Simulation summary

Al$_2$AsSb [P4/mmm, No. 123], 4 GPa / r2SCAN meta-GGA / density of states within about 0.2 eV of the Fermi level: 0.470 states/eV per atom
MgNi$_2$O$_3$ [P-3m1, No. 164], (0001) biaxial strain, ε = -3% / rigid-ion Morse (force field) (remark: without LO-TO splitting) / highest zone-center phonon frequency: 749 cm⁻¹
Al$_2$CS [R3m, No. 160], (0001) biaxial strain, ε = -1.2% / PBE+D3 (remark: doubtful) / hole mass (harmonic mean over directions): 0.492 m_e
KCuVN$_2$ [P-4m2, No. 115], uniaxially strained by -1% along [110] / SevenNet-0 (machine-learned potential) / volume: 15.1 Å³ per atom
TiNbCl$_6$ [Fm-3m, No. 225], 1 GPa / DFT (PBE) / calculated band gap: 0.00 eV
cubic caesium manganese fluoride / HSE06 hybrid DFT / net magnetic moment: 0.00 μB per atom
Sr$_3$Ti$_2$HfO$_9$ [P4/mmm, No. 123] / r2SCAN meta-GGA / calculated band gap: 2.15 eV
ZrSSe [P3m1, No. 156] / GW (G₀W₀@PBEsol) / calculated band gap: 1.09 eV [observed: ZrSSe (P-3m1): band gap = 1.46 eV (single crystal, n-type, approximate)]
wurtzite GaAs [P63mc] / DFT (PBE) / shear modulus (Hill average): 39.97 GPa / Young's modulus (Hill average): 98.39 GPa / energy relative to the zinc blende structure: 12.95 meV/atom [observed: GaAs (F-43m): shear modulus = 46.6 GPa, Young's modulus = 117 GPa]
carborundum [Cm, No. 8] / PET-OMAD-S (machine-learned potential) (remark: doubtful: it relaxed to a cell whose proportions differ from the given one's by over 8%) / formation energy: 0.57 eV per atom [observed: SiC (β, cubic, F-43m): formation enthalpy = -65.3 kJ/mol (298 K)]
palladium diselenide [Pa-3, No. 205] / r2SCAN+SOC / volume: 20.2 Å³ per atom [observed: PdSe2 (Pbca): volume = 21.20 Å³/atom (diffraction)]
AlB$_3$N$_4$ [Imm2, No. 44], 4 GPa / rVV10 / calculated smallest direct gap: 2.675 eV
zirconium disulphide [P-3m1, No. 164], (0001) biaxial strain, ε = -1.5% / PBE+D3(BJ) / calculated smallest direct gap: 1.416 eV
TiSnSe$_2$Te$_2$, isolated sheet / MS2 / density of states within about 0.2 eV of the Fermi level: 0.193 states/eV per atom
Zr3TiO8 [Amm2], -0.5% uniaxial strain along [100] / optB88-vdW (remark: doubtful) / hole mass (harmonic mean over directions): 1.816 m_e
Ta$_3$W$_2$C$_3$Si$_2$ [R3m, No. 160] / DFT (PBEsol) / formation energy: -0.29 eV per atom
Ag2CuAl [P4/mmm], at 8 GPa / DFT (PBEsol) / volume: 14.1 Å³ per atom
Sc4InN5 [Immm], +2.4% uniaxial strain along [001] / DFT (PBEsol) / volume: 11.6 Å³ per atom
ScInN$_2$ [P4/mmm, No. 123] / DFT-LDA / shear modulus (Hill average): 126.7 GPa / Young's modulus (Hill average): 315.9 GPa / elastic constant C11: 403.2 GPa / elastic constant C12: 93.42 GPa / elastic constant C13: 135.7 GPa
Ni$_2$NBr [P-6m2, No. 187] / DFT (PBE) / volume: 12.8 Å³ per atom
Mn3Fe2Ni5 [P4/mmm], +1.5% biaxial strain in the (001) plane, other dimensions held / DFT-LDA / net magnetic moment: 1.96 μB per atom
Cd$_2$PCl [R3m, No. 160], (0001) biaxial strain, ε = +2.4% / PET-OMat-S (machine-learned potential) / volume: 30.3 Å³ per atom
MnFe$_2$Pd$_3$Ni$_6$ [Pmm2, No. 25] / r2SCAN meta-GGA / formation energy: -0.15 eV per atom
Cd2HgS2Se [P3m1] / HSE06@PBE / calculated smallest direct gap: 0.909 eV
PbMgS$_2$ [R3m, No. 160] / PBEsol+U / hole mass (harmonic mean over directions): 0.746 m_e
Ba4Hf3ZrS12 [P-1] / r2SCAN meta-GGA / lattice constant a: 7.012 Å / lattice constant b: 7.064 Å / lattice constant c: 9.965 Å / density: 5.250 g/cm³ / mean distance to the nearest neighbour: 2.650 Å / shortest distance from Ba to its first shell of neighbours: 3.165 Å
CdSnSi$_2$O$_7$ [C2, No. 5] / SevenNet-0 (machine-learned potential) (remark: without LO-TO splitting) / highest zone-center phonon frequency: 1028 cm⁻¹
Zr$_3$Si$_3$P$_8$ [P-6, No. 174], 15 GPa / DFT (PBEsol) / volume: 16.0 Å³ per atom
HfTi$_7$Si$_7$Ge [Pm, No. 6], under biaxial strain of +4.5% in the (001) plane, other dimensions fixed / r2SCAN meta-GGA / density of states within about 0.4 eV of the Fermi level: 0.438 states/eV per atom / energy relative to the unstrained cell: 61.58 meV/atom / mean in-plane stress, positive in tension: 13.05 GPa
La$_2$CdMnO$_6$ [R-3, No. 148] / PBE+U / lattice constant a: 5.854 Å / lattice constant c: 13.56 Å
VCl2 [C2/m], +2.25% biaxial strain in the (001) plane / optB88-vdW / largest spin moment on one atom: 2.561 μB
Na2Li2Se3O [P3m1] / DFT (PBE) / volume: 20.5 Å³ per atom